Ir2GeB2 in I4/mmm was studied in DFT-LDA, where its V/N equals 11 Å³ per atom. Within r2SCAN meta-GGA, CaZn3In in I4mm ((100)-plane biaxial strain: -1%) is found to have a V/N of 21 Å³ per atom. Within CHGNet 0.3.0 (machine-learned potential), RbKC2O2 in Cmcm is found to have a V/N of 18 Å³ per atom. Within DFT (PBEsol), Ga3Al2P3As2 in R3m is found to have a V/N of 21 Å³ per atom. ZrNbMnFe in F-43m was studied in r2SCAN meta-GGA, where its V/N equals 15 Å³ per atom. Sr2RuAlSe6 in Fm-3m was studied in OFR2, where its V/N equals 24 Å³ per atom. Y3GaSe2 in Immm (at 1.5 GPa) was studied in r2SCAN meta-GGA, where its V/N equals 24 Å³ per atom. Mg6Rh4ZnCdSi4 in Cm was studied in r2SCAN meta-GGA, where its V/N equals 16 Å³ per atom. Within r2SCAN meta-GGA, GaAl3N2P2 in P3m1 (-1.5% biaxial strain in the (11-20) plane) is found to have a V/N of 15 Å³ per atom. WMo2CrC4 in Cm was studied in SevenNet-l3i5 (machine-learned potential), where its V/N equals 10 Å³ per atom. Within PET-MAD-S 1.6 (machine-learned potential), AuCu3Sn4 in P-3m1 (uniaxially strained by +1% along [11-20]) is found to have a V/N of 20 Å³ per atom. Measurements on unstrained Ba3V2O8 (R-3m) find a volume of 15.79 Å³/atom (diffraction). Within r2SCAN meta-GGA, gurimite (barium orthovanadate) ((0001)-plane biaxial strain: +1%) is found to have a V/N of 16 Å³ per atom. LuNiIn2 in Cmcm (-1.2% biaxial strain in the (001) plane) was studied in PET-MAD-S 1.6 (machine-learned potential), where its V/N equals 19 Å³ per atom. SrCo2O3 in Cmmm was studied in rigid-ion Morse (force field) (remark: doubtful: it relaxed to a cell whose proportions differ from the given one's by over 8%), where its V/N equals 14 Å³ per atom. BaHfV2O8 in P-3m1 was studied in HSE06 hybrid DFT, where its V/N equals 17 Å³ per atom. Within DFT-LDA, CF4 in C2/c (at 8 GPa) is found to have a V/N of 9 Å³ per atom. Within PET-OMat-S (machine-learned potential), Cr2Fe in Fmmm is found to have a V/N of 11 Å³ per atom. Ta2Ni3 in P4/nmm ((001)-plane biaxial strain: +1%) was studied in EAM (force field) (remark: doubtful: it relaxed to a cell whose proportions differ from the given one's by over 8%), where its V/N equals 13 Å³ per atom. Within DFT (PBEsol), CePt2Zn3 in P6/mmm is found to have a V/N of 17 Å³ per atom. MoSnS2Se2 in R3m (under an applied pressure of 3 GPa) was studied in rev-vdW-DF2, where its V/N equals 20 Å³ per atom. Within r2SCAN meta-GGA, Sc6TeSe4 in C2/m is found to have a V/N of 22 Å³ per atom. Within r2SCAN meta-GGA, VFeCoNi in Pmmm (remark: doubtful) is found to have a V/N of 11 Å³ per atom. Measurements on RuSn2 (I4/mcm) find a volume of 19.37 Å³/atom (diffraction). RuSn2 in P4/mmm was studied in DFT (PBEsol), where its V/N equals 20 Å³ per atom. SrPt4Sb6 in C2/c was studied in r2SCAN meta-GGA, where its V/N equals 25 Å³ per atom. Within DFT (PBEsol), BaMoV2O8 in P-3m1 is found to have a V/N of 16 Å³ per atom. Within r²SCAN+SOC, CuWS4 in P2/c is found to have a V/N of 18 Å³ per atom. Mo8Co in I4/mmm was studied in SevenNet-0 (machine-learned potential), where its V/N equals 15 Å³ per atom. ScHOSe in Cmc21 was studied in MACE-MPA-0+D3(BJ) (machine-learned potential), where its V/N equals 16 Å³ per atom. TaMnPtRh in I-4m2 was studied in DFT (PBEsol), where its V/N equals 14 Å³ per atom. In experiments on SiC (P63mc), the volume is 10.34 Å³/atom (diffraction). 2H-carborundum in P63mc was studied in DFT (PBEsol), where its V/N equals 10 Å³ per atom. Bi2TeO6 in Aea2 was studied in PET-OMat-S (machine-learned potential), where its V/N equals 14 Å³ per atom. Within DFT (PBEsol), stannite Cu2ZnGeS4 in I-42m (+1% uniaxial strain along [001]) is found to have a V/N of 18 Å³ per atom.